cubic ZrO2 (#225) | DFT-PBE | E_f -3.39 eV per atom [expt.: ZrO2 (baddeleyite, P21/c): formation enthalpy -1097.5 kJ/mol, or -3.7915 eV/atom (298.15 K)]
La1 Zn5 (#191) | DFT-PBEsol | E_f -0.31 eV per atom [expt.: formation enthalpy -188 kJ/mol (give or take 0.039, at 298 K, by solution calorimetry in tin)]
Ca1 Fe1 O6 Sr1 Ta1 (#216) | DFT-PBEsol | E_f -2.63 eV per atom
Al1 Lu1 Pd1 Zn1 (#216) | DFT-PBE | E_f -0.62 eV per atom
Fe1 Mn1 Ni6 (#225) | DFT-PBEsol (remark: doubtful: it includes the strain energy of another functional's geometry) | E_f -0.08 eV per atom
FeCoPdNi (Pmm2) | MACE-MPA-0 (machine-learned potential) | E_f -0.02 eV per atom
As1 C1 Na1 Ti2 (#99) | DFT-PBEsol | E_f -0.34 eV per atom
Ga2 P3 Tl1 (#119) | DFT-PBE | E_f -0.18 eV per atom
InGaPAs (P3m1) | DFT-r2SCAN (remark: doubtful: it includes the strain energy of another functional's geometry) | E_f -0.37 eV per atom
Fe3 Ge4 Mn1 Nd2 (#115) | DFT-PBE | E_f -0.45 eV per atom
Au3 Ba2 La1 O6 (#123) | DFT-PBEsol | E_f -1.62 eV per atom
Cu1 Ga1 Se1 Te1 (#156) | PBEsol+D3(BJ) (remark: doubtful: it includes the strain energy of another functional's geometry) | E_f -0.01 eV per atom
Fe4 Pd1 (#166) | MACE-MPA-0 (machine-learned potential) | E_f 0.06 eV per atom
Pt2 Re1 S8 Sn1 (#8) | r2SCAN+rVV10 (remark: doubtful: it includes the strain energy of another functional's geometry) | E_f -0.45 eV per atom
Li5AgO2S (P4/mmm) | DFT-r2SCAN (remark: doubtful: it includes the strain energy of another functional's geometry) | E_f -1.54 eV per atom
C1 Nb1 Si1 Sn1 (#160) | r2SCAN+rVV10 | E_f 0.53 eV per atom
Li2 Nb1 S6 Ta1 (#146) | DFT-PBE | E_f -0.95 eV per atom
Ba1 O6 Pb1 Sn2 (#38) | DFT-PBEsol | E_f -1.93 eV per atom
MgCdSeTe (Pmm2) | DFT-PBEsol | E_f -0.72 eV per atom
Al5 As1 P4 (#160) | SevenNet-l3i5+D3(BJ) (machine-learned potential) | E_f -0.56 eV per atom
Al1 Ga2 In1 Se6 (#146) | PBEsol+D3(BJ) (remark: doubtful: it includes the strain energy of another functional's geometry) | E_f -0.52 eV per atom
Sc6InN7 (C2/m) | r2SCAN+rVV10 | E_f -1.93 eV per atom
B2 TaRu (#221) | rev-vdW-DF2 (remark: doubtful: it includes the strain energy of another functional's geometry) | E_f -0.29 eV per atom
Cu2 F1 I1 (#156) | PBE+D3(BJ) (remark: doubtful: it includes the strain energy of another functional's geometry) | E_f -0.45 eV per atom
Ge2 Mo1 Si2 W1 (#99) | DFT-PBE (remark: doubtful: it includes the strain energy of another functional's geometry) | E_f -0.14 eV per atom
C1 Fe10 Ga3 La1 (#42) | DFT-PBE | E_f -0.17 eV per atom
Ag1 S3 Ta1 (#161) | DFT-PBEsol | E_f -0.59 eV per atom
Sr2ZrTiO6 (Amm2) | TPSS (remark: doubtful) | E_f -3.26 eV per atom
CdRuPBi (R3m) | DFT-r2SCAN (remark: doubtful: it includes the strain energy of another functional's geometry) | E_f 0.06 eV per atom
fct CoPt | WC (remark: doubtful: it includes the strain energy of another functional's geometry) | E_f -0.07 eV per atom
PCl5 (P21/c) | PBE+D3(BJ) | E_f -0.69 eV per atom [expt.: PCl5 (P4/n): formation enthalpy -443.5 kJ/mol (298 K)]
C1 Ge1 Si1 Sn1 (#160) | DFT-PBEsol (remark: doubtful: it includes the strain energy of another functional's geometry) | E_f 0.22 eV per atom